First-principles data

Compound	Space group	System	experiment	Functional	Remark	Result
KFeF3	I4/mcm	neutral O interstitial, 30-atom cell, from the pure elements	-	r2SCAN meta-GGA	doubtful: it includes the strain energy of another functional's geometry	formation energy -2.82 eV
hexagonal ordered W₀.₆Mo₀.₄N	P6̄m2	Va_W⁰ defect (site 2 of 2), cell size N_atoms = 40	-	DFT (PBEsol)	-	mean outward relaxation of the nearest neighbours around the defect 0.027 angstrom; max. displacement of host atoms 0.150 angstrom
orthorhombic RbYCdAs₂	Cmc2₁	-	-	DFT (PBE)	-	electron band mass 0.34 m_e
tetragonal ordered Si₀.₅Ge₀.₅C(110)	P4/mmm	6.4 Å slab	-	MACE-MPA-0 (machine-learned potential)	-	E_surf 0.61 J/m^2
trigonal CdHgSTe	P3m1	-	-	RPBE	-	calculated band gap Eg 0.00 eV
rhombohedral sodium bismuth sulfide	R3̄m	Cl_S defect, substitution level 1/14	NaBiS2 (alloy, Fm-3m): band gap = 1.4 eV (nanostructure, optical absorption)	DFT-LDA	-	calculated maximum gap around the Fermi energy 1.286 eV; calculated occupied-unoccupied gap 0.000 eV
zinc-blende CdSe	F-43m	-	CdSe (P63mc): hole mass = 0.6 m_e	DFT (PBEsol)	-	hole effective mass (harmonic mean over directions) 0.132 m_e
rhombohedral TiSn₃S₈	R3̄m	P_S defect (next to 2 Sn and 1 Ti), substitution level 1/16	-	DFT (PBEsol)	-	lattice constant a 7.325 angstrom; c-axis length 17.40 angstrom; average of the 3 shortest interatomic distances from the doping site 2.584 angstrom; volume change per atom 1.514 %
cubic ordered HgTe₀.₇₅Se₀.₂₅	P4̄3m	S_Se defect, substitution level 1/4	-	vdW-DF-cx	doubtful: it includes the strain energy of another functional's geometry	substitutional energy -0.04 eV
copper monotelluride	-	isolated sheet	-	rSCAN	-	electron work function 4.73 eV
tetragonal ordered Mg₂Si₀.₅Ge₀.₅	P4/mmm	-	-	PET-MAD-S 1.6 (machine-learned potential)	-	volume 21.3 Å^3/atom
orthorhombic silicon carbide(100)	Ama2	4.3 Å slab	SiC (phase not stated): work function = 4.4 eV	AM05	-	electron work function 4.71 eV
orthorhombic ordered W₀.₅Mo₀.₅O₂(100)	Cmmm	13.9 Å slab	-	PW91	-	DOS within ~0.2 eV of EF 0.396 states/eV per atom
tetragonal RbMoRuAs₂(100)	I4̄m2	7.8 Å slab	-	DFT (PBEsol)	doubtful: it includes the strain energy of another functional's geometry	E_surf 1.22 J/m^2
MnRu3	P63/mmc	-	-	DFT (PBEsol)	-	lattice constant a 5.294 angstrom; c-axis length 4.163 angstrom
monoclinic Ga₂AlAs₃	P2₁	-	-	DFT (PBEsol)	-	calculated maximum gap around the Fermi energy 0.838 eV; calculated occupied-unoccupied gap 0.838 eV
MgZnF4	Cmmm	neutral F vacancy (next to 2 Mg and 1 Zn), under -2% of biaxial strain in the (001) plane ({001} on the underlying tetragonal axes), 24-atom cell	-	HSE06@PBE	-	calculated maximum gap around the Fermi energy 4.535 eV; calculated occupied-unoccupied gap 1.138 eV; largest local magnetic moment (spin contribution) 0.282 μB
FeB-type titanium monosilicide(100)	-	9.7 Å slab	-	r2SCAN meta-GGA	-	avg. NN distance rNN 2.452 angstrom; separation of the film's two opposite outermost atomic planes 8.126 angstrom; shortest interatomic distance d_min 2.367 angstrom
rhombohedral ordered Mg₀.₅Cd₀.₅S	R3̄m	-	-	DFT (PBE)	-	calculated min. direct gap 1.547 eV
β-gallium nitride	-	-	band gap = 3.3 eV (zincblende, 0 K)	HSE06@PBE	-	calculated band gap Eg 2.75 eV
monoclinic HfZrTi₂Si₈	Cm	Mg_Ti defect, substitution level 1/4	-	DFT-LDA	doubtful: it includes the strain energy of another functional's geometry	substitutional energy 2.72 eV
ThTiB4	Cmmm	Lu substituting for Th, 1 in 4	-	r2SCAN+SOC	-	DOS within ~0.4 eV of EF 0.330 states/eV per atom
tetragonal CdMg₂O₃	I4̄m2	Cu_Mg defect, x_Cu = 10%	-	DFT (PBEsol)	-	net spin magnetic moment per cell 1 μB; largest local magnetic moment (spin contribution) 0.719 μB
WSSe	R3m	sheet, 4 layers	-	DFT-LDA	doubtful	ionization potential (IP) 5.84 eV